Computed values

B2 YZn (Pm-3m), +1.5% uniaxial strain along [001]
functional: PBEsol
near-Fermi-level density of states (DOS, window half-width ≈ 0.2 eV): 1.153 states/eV per atom
mean Fermi speed: 2.855 10⁵ m/s
intraband plasma frequency ωp (isotropic average): 4.069 eV
in-plane Drude plasma frequency: 3.945 eV
Drude plasma energy ħω_p along the c axis: 4.305 eV
ρ × λ (directional average): 10.86 10⁻¹⁶ Ω m²

NiCuAl2 (P4/mmm)
functional: LDA
near-Fermi-level density of states (DOS, window half-width ≈ 0.2 eV): 0.214 states/eV per atom
mean Fermi speed: 9.497 10⁵ m/s
Hill shear modulus: 79.54 GPa
E_Hill: 207.0 GPa
single-crystal elastic constant C11: 229.6 GPa
single-crystal elastic constant C12: 146.8 GPa

TaSiC2 (P3m1)
functional: PBEsol
near-Fermi-level density of states (DOS, window half-width ≈ 0.2 eV): 0.512 states/eV per atom
mean Fermi speed: 3.210 10⁵ m/s
Hill shear modulus: 100.1 GPa
E_Hill: 258.8 GPa
single-crystal elastic constant C11: 376.9 GPa
single-crystal elastic constant C12: 125.2 GPa

elemental silver, at 10 GPa
functional: PBEsol
near-Fermi-level density of states (DOS, window half-width ≈ 0.2 eV): 0.251 states/eV per atom
mean Fermi speed: 14.52 10⁵ m/s
intraband plasma frequency ωp (isotropic average): 9.477 eV
ρ × λ (directional average): 8.023 10⁻¹⁶ Ω m²
lab value: Ag (Fm-3m) at ambient pressure: plasma energy = 9.01 eV (Drude fit by eye to infrared optical constants)

TiAl3-type InPd3 (I4/mmm)
functional: PBE
near-Fermi-level density of states (DOS, window half-width ≈ 0.2 eV): 0.421 states/eV per atom
mean Fermi speed: 6.311 10⁵ m/s

WGe (P-6m2)
functional: PBEsol
near-Fermi-level density of states (DOS, window half-width ≈ 0.2 eV): 0.297 states/eV per atom
mean Fermi speed: 4.934 10⁵ m/s
intraband plasma frequency ωp (isotropic average): 3.603 eV
in-plane Drude plasma frequency: 3.011 eV
Drude plasma energy ħω_p along the c axis: 4.562 eV
ρ × λ (directional average): 21.36 10⁻¹⁶ Ω m²

fluorite-type cobalt disilicide, +1.5% uniaxial strain along [001]
functional: PBE+rVV10L
near-Fermi-level density of states (DOS, window half-width ≈ 0.2 eV): 0.351 states/eV per atom
mean Fermi speed: 7.327 10⁵ m/s
E_strained − E_unstrained: 1.026 meV atom⁻¹
uniaxial stress σ (positive in tension): 1.774 GPa

rock-salt scandium monoantimonide, at 1.5 GPa
functional: r2SCAN
near-Fermi-level density of states (DOS, window half-width ≈ 0.2 eV): 0.146 states/eV per atom

SnSi3 (P3m1)
functional: PBEsol
near-Fermi-level density of states (DOS, window half-width ≈ 0.2 eV): 0.101 states/eV per atom
Hill shear modulus: 40.81 GPa
E_Hill: 103.3 GPa
single-crystal elastic constant C11: 126.8 GPa
single-crystal elastic constant C12: 54.11 GPa
single-crystal elastic constant C13: 32.44 GPa

TaCoCuAl (P4mm)
functional: r2SCAN
near-Fermi-level density of states (DOS, window half-width ≈ 0.2 eV): 0.575 states/eV per atom
mean Fermi speed: 3.793 10⁵ m/s
intraband plasma frequency ωp (isotropic average): 4.657 eV
in-plane Drude plasma frequency: 5.295 eV
Drude plasma energy ħω_p along the c axis: 2.997 eV
ρ × λ (directional average): 11.51 10⁻¹⁶ Ω m²

Ti3AlC (Pm-3m)
functional: PBE
near-Fermi-level density of states (DOS, window half-width ≈ 0.2 eV): 0.608 states/eV per atom

D022 tantalum trialuminide (I4/mmm), -3.6% biaxial strain in the (110) plane, other dimensions held
functional: PBE
near-Fermi-level density of states (DOS, window half-width ≈ 0.2 eV): 0.135 states/eV per atom

β1-trinickel silicide, at 3 GPa
functional: r2SCAN
remark: doubtful
near-Fermi-level density of states (DOS, window half-width ≈ 0.2 eV): 0.462 states/eV per atom

Zr2Ag (I4/mmm), +0.75% biaxial strain in the (001) plane
functional: LDA (VWN)
near-Fermi-level density of states (DOS, window half-width ≈ 0.2 eV): 0.608 states/eV per atom
mean Fermi speed: 4.178 10⁵ m/s

rock-salt niobium(IV) carbide (Fm-3m), +1.5% uniaxial strain along [001]
functional: LDA
near-Fermi-level density of states (DOS, window half-width ≈ 0.2 eV): 0.361 states/eV per atom
mean Fermi speed: 8.150 10⁵ m/s
intraband plasma frequency ωp (isotropic average): 7.569 eV
in-plane Drude plasma frequency: 7.606 eV
Drude plasma energy ħω_p along the c axis: 7.495 eV
ρ × λ (directional average): 7.065 10⁻¹⁶ Ω m²

LiRhIn2 (Fm-3m)
functional: rSCAN
near-Fermi-level density of states (DOS, window half-width ≈ 0.2 eV): 0.350 states/eV per atom
mean Fermi speed: 9.538 10⁵ m/s

AgCuAl (P3m1)
functional: LDA+SOC
near-Fermi-level density of states (DOS, window half-width ≈ 0.2 eV): 0.318 states/eV per atom
mean Fermi speed: 8.967 10⁵ m/s

TiNbB (P3m1)
functional: r2SCAN
near-Fermi-level density of states (DOS, window half-width ≈ 0.2 eV): 0.684 states/eV per atom
mean Fermi speed: 2.826 10⁵ m/s
Hill shear modulus: 69.70 GPa
E_Hill: 179.3 GPa
single-crystal elastic constant C11: 310.7 GPa
single-crystal elastic constant C12: 72.30 GPa

hcp La (P63/mmc), -0.75% biaxial strain in the (10-10) plane
functional: revTPSS
near-Fermi-level density of states (DOS, window half-width ≈ 0.2 eV): 1.831 states/eV per atom

TiRhAl2 (P4/mmm)
functional: PBEsol
near-Fermi-level density of states (DOS, window half-width ≈ 0.2 eV): 0.727 states/eV per atom
mean Fermi speed: 3.770 10⁵ m/s
Hill shear modulus: 68.75 GPa
E_Hill: 180.0 GPa
single-crystal elastic constant C11: 218.3 GPa
single-crystal elastic constant C12: 139.2 GPa

AlAg (P3m1)
functional: PBEsol
near-Fermi-level density of states (DOS, window half-width ≈ 0.2 eV): 0.280 states/eV per atom
mean Fermi speed: 8.005 10⁵ m/s
intraband plasma frequency ωp (isotropic average): 6.779 eV
in-plane Drude plasma frequency: 6.924 eV
Drude plasma energy ħω_p along the c axis: 6.479 eV
ρ × λ (directional average): 11.37 10⁻¹⁶ Ω m²

AgCuSn2 (Pmm2), on the lattice of AgCuAl2
functional: PBE
near-Fermi-level density of states (DOS, window half-width ≈ 0.2 eV): 0.333 states/eV per atom

Mo (Im-3m)
functional: PW91
near-Fermi-level density of states (DOS, window half-width ≈ 0.2 eV): 0.645 states/eV per atom
mean Fermi speed: 7.717 10⁵ m/s
intraband plasma frequency ωp (isotropic average): 8.571 eV
ρ × λ (directional average): 6.029 10⁻¹⁶ Ω m²
lab value: plasma energy = 7.5 eV; Mo (Im-3m): product of resistivity and mean free path = 7.7 10⁻¹⁶ Ω m² (film, 295 K, by Fuchs' model, Fuchs-Sondheimer fit of resistivity against thickness)

ZrTiW2N4 (I-4m2)
functional: SCAN
near-Fermi-level density of states (DOS, window half-width ≈ 0.2 eV): 0.525 states/eV per atom

hexagonal close-packed magnesium metal, +1.5% biaxial strain in the (10-10) plane
functional: PBE
near-Fermi-level density of states (DOS, window half-width ≈ 0.2 eV): 0.420 states/eV per atom
intraband plasma frequency ωp (isotropic average): 7.932 eV
ρ × λ (directional average): 9.317 10⁻¹⁶ Ω m²
mean in-plane stress σ∥ (positive = tensile): 0.551 GPa

C16 Zr2Ni, on the lattice of Zr2Si
functional: LDA
near-Fermi-level density of states (DOS, window half-width ≈ 0.2 eV): 1.070 states/eV per atom

NaZnGe (P4/nmm)
functional: PBE
remark: doubtful
near-Fermi-level density of states (DOS, window half-width ≈ 0.2 eV): 0.311 states/eV per atom

Cu3Au-type PtCu3, at 6 GPa
functional: PW91
remark: doubtful
near-Fermi-level density of states (DOS, window half-width ≈ 0.2 eV): 0.427 states/eV per atom
mean Fermi speed: 5.541 10⁵ m/s

Heusler ZrAu2In (Fm-3m)
functional: PBEsol
near-Fermi-level density of states (DOS, window half-width ≈ 0.2 eV): 0.345 states/eV per atom
Hill shear modulus: 31.61 GPa
E_Hill: 88.34 GPa
single-crystal elastic constant C11: 156.6 GPa
single-crystal elastic constant C12: 136.7 GPa
single-crystal elastic constant C44: 65.13 GPa

fluorite-type LaH2 (Fm-3m), -0.5% biaxial strain in the (001) plane
functional: PBE
near-Fermi-level density of states (DOS, window half-width ≈ 0.2 eV): 0.326 states/eV per atom
mean Fermi speed: 4.984 10⁵ m/s
E_strained − E_unstrained: 0.254 meV atom⁻¹
mean in-plane stress σ∥ (positive = tensile): -0.445 GPa

anti-CdI2-type ditantalum carbide, +2% uniaxial strain along [0001]
functional: PBE
near-Fermi-level density of states (DOS, window half-width ≈ 0.2 eV): 0.234 states/eV per atom
E_strained − E_unstrained: 7.371 meV atom⁻¹
uniaxial stress σ (positive in tension): 8.172 GPa

ZrPd2Si2 (I4/mmm)
functional: LDA
near-Fermi-level density of states (DOS, window half-width ≈ 0.2 eV): 0.534 states/eV per atom